First-principles data

Within DFT-HSE06, FeF2 [P4_2/mnm] (remark: not the ground state) is found to have a largest spin moment on one atom of 3.762 μB. When it is measured, the ordered moment is 4.05 μB (for Fe, at a low temperature). ZrWO5 [Pm] was studied in PET-MAD-S 1.6 (machine-learned potential), where its volume equals 14 Å³/atom. Within revPBE, β-Hf (under 2 GPa) is found to have a volume of 22 Å³/atom. In the lab, Hf (P63/mmc) at ambient pressure shows a volume of 22.35 Å³/atom (diffraction). hexagonal close-packed Zr (under biaxial strain of -2.4% in the (0001) plane) was studied in ADP (force field), where its volume equals 23 Å³/atom. In experiments on unstrained Zr (P63/mmc), the volume is 23.28 Å³/atom (diffraction). Mg5Cu2O7 [I4/mmm] was studied in DFT-PBE, where its energy of formation equals -2.1 eV/atom. YSc2N3 [P-3m1] ([1-100] axis strained uniaxially by +1.6%) was studied in PET-OMAD-S+D3(BJ) (machine-learned potential), where its energy relative to the unstrained cell equals 3.287 meV/atom and its uniaxial stress, positive in tension equals 5.492 GPa. Within RPBE, ordered NiHf0.5Ti0.5O3 [R3] is found to have a largest spin moment on one atom of 1.576 μB. Within GFN1-xTB (tight binding), InGa2N3 [I-4m2] (under biaxial strain of +2% in the (001) plane) (remark: without LO-TO splitting) is found to have a top optical phonon of 458 cm-1. ordered Sn0.25Si0.75 [P-4m2] (lattice fixed to that of GeSi3) was studied in PET-OMAD-S (machine-learned potential), where its bulk modulus equals 119 GPa. HfTa2 [Fd-3m] was studied in AM05, where its density of states within about 0.2 eV of the Fermi level equals 2.109 states/eV per atom. Within DFT (LDA), TaZrCN [P3m1] is found to have an energy of formation of -0.9 eV/atom. Ag2WO4 [Fd-3m] was studied in DFT-PBEsol, where its density equals 7.737 g/cm³, its mean distance to the nearest neighbour equals 1.983 Å, its lattice constant a equals 9.268 Å and its mean distance from the Ag site to its 6 nearest neighbours equals 2.442 Å. When it is measured, a = 9.35 Å (powder). When Ag2WO4 (high-temperature, Pnn2) is measured, the density is 7.88 g/cm³.